## KP(011) slab (P2₁2₁2₁, #19), K-terminated, with K and K beneath, from the bulk band edges
HSE06 hybrid DFT results
ionization potential: 2.0 eV

## NaCaIrH₆(110) slab (F4̄3m, #216), terminated by 2 H, with NaCaIrH₂ beneath, from the bulk band edges
r2SCAN meta-GGA results
ionization potential: 6.3 eV

## BaSm₂CoO₅(013) slab (Immm, #71), O-terminated, with O and Sm beneath, from the bulk band edges
r²SCAN+U results
remark: 4f levels left out
ionization potential: 4.0 eV

## SrIr₂P₂(101̄1) slab (P3₂21, #154), SrIr-terminated, with P beneath, from the bulk band edges
r2SCAN meta-GGA results
ionization potential: 3.3 eV

## KCuO₂(010) slab (Cmcm, #63), K-terminated, with 2 O beneath, from the bulk band edges
r2SCAN meta-GGA results
ionization potential: 3.2 eV

## scheelite-type KTcO₄(110) slab, O-terminated, with O beneath, from the bulk band edges
HSE06 hybrid DFT results
ionization potential: 8.8 eV

## SrCaSi (Pnma), (100) surface, ending in Sr over Ca, from the bulk band edges
HSE06 hybrid DFT results
ionization potential: 2.3 eV

## stannite Cu2CdGeSe4 (I-42m), (110) surface, ending in CdGeSe2 over Se, from the bulk band edges
HSE06 hybrid DFT results
ionization potential: 5.6 eV

## SrPO3F (P21/c), (001) surface, ending in O over OF, from the bulk band edges
r2SCAN meta-GGA results
ionization potential: 7.6 eV

## paracelsian-type SrGa₂Si₂O₈(102) slab, GaO₂-terminated, with Ga beneath, from the bulk band edges
HSE06 hybrid DFT results
ionization potential: 8.5 eV

## Ba3Sn2O7 (I4/mmm), (001) surface, ending in O over Ba, from the bulk band edges
r2SCAN meta-GGA results
ionization potential: 4.0 eV

## MgGa₂SiN₄(101) slab (I4̄2m, #121), terminated by half a plane of Mg, with N beneath, from the bulk band edges
r2SCAN meta-GGA results
ionization potential: 5.6 eV

## Cu₃GaAl₂Se₆(001) slab (C2, #5), CuGaSe₂-terminated, with CuAlSe₂ and CuGaSe₂ beneath, from the bulk band edges
r2SCAN meta-GGA results
ionization potential: 5.2 eV

## Sb₂Te₅(201̄) slab (C2/m, #12), Te-terminated, with Te and Sb beneath, from the bulk band edges
HSE06 hybrid DFT results
ionization potential: 4.9 eV

## SrRu₂O₆(0001) slab (P6₃/mcm, #193), terminated by half a plane of Sr, with 3 O beneath, from the bulk band edges
HSE06 hybrid DFT results
ionization potential: 4.6 eV

## Sb₂Se₃(100) slab (C2/m, #12), Se-terminated, with Sb beneath, from the bulk band edges
HSE06 hybrid DFT results
ionization potential: 5.3 eV
observed: Sb2Se3 (orthorhombic, Pbnm setting, Pnma): ionisation energy = 5.13 eV ((100) face, XPS valence band edge and secondary electron cut-off)

## Ag₂CdSiSeS₃(110) slab (Cm, #8), terminated by half a plane of Se, with Ag beneath, from the bulk band edges
HSE06 hybrid DFT results
ionization potential: 6.7 eV

## LaRhO₃(001) slab (Pnma, #62), terminated by 2 O, with O beneath, from the bulk band edges
r2SCAN meta-GGA results
ionization potential: 4.5 eV

## SrCaO2 (R-3m), (10-17) surface, ending in half a plane of Ca over O, from the bulk band edges
HSE06 hybrid DFT results
ionization potential: 4.2 eV

## Fe(IO₃)₃(112̄0) slab (P6₃, #173), terminated by half a plane of Fe, with O beneath, from the bulk band edges
r2SCAN meta-GGA results
ionization potential: 7.5 eV

## Bi₄Nb₂O₁₁(101) slab (P1̄, #2), terminated by 2 O (out of BiO₂), with Bi (out of BiO₂) and Bi beneath, from the bulk band edges
r2SCAN meta-GGA results
ionization potential: 5.7 eV

## SrCaCrF7 (Pnma), (100) surface, ending in F over CaF4, from the bulk band edges
HSE06 hybrid DFT results
ionization potential: 8.1 eV

## Sr₂YSbO₆(101̄4) slab (R3̄, #148), O-terminated, with O and Sr₂YSbO₂ beneath, from the bulk band edges
r2SCAN meta-GGA results
ionization potential: 6.5 eV

## CuCr₂O₆(011̄) slab (P1̄, #2), O-terminated, with Cr beneath, from the bulk band edges
HSE06 hybrid DFT results
ionization potential: 8.6 eV